Simulation summary

## monoclinic Ba2BiTaO6 (No. 12)
HSE06 results
theoretical band gap: 3.54 eV
measured: Ba2BiTaO6 (R-3): band gap 3.2 eV (film, 40 nm, optical absorption)

## trigonal TaSnSSe3 (No. 156), +1.5% shear strain between [11-20] and [1-100]
HSE06+D3(BJ) results
theoretical band gap: 0.00 eV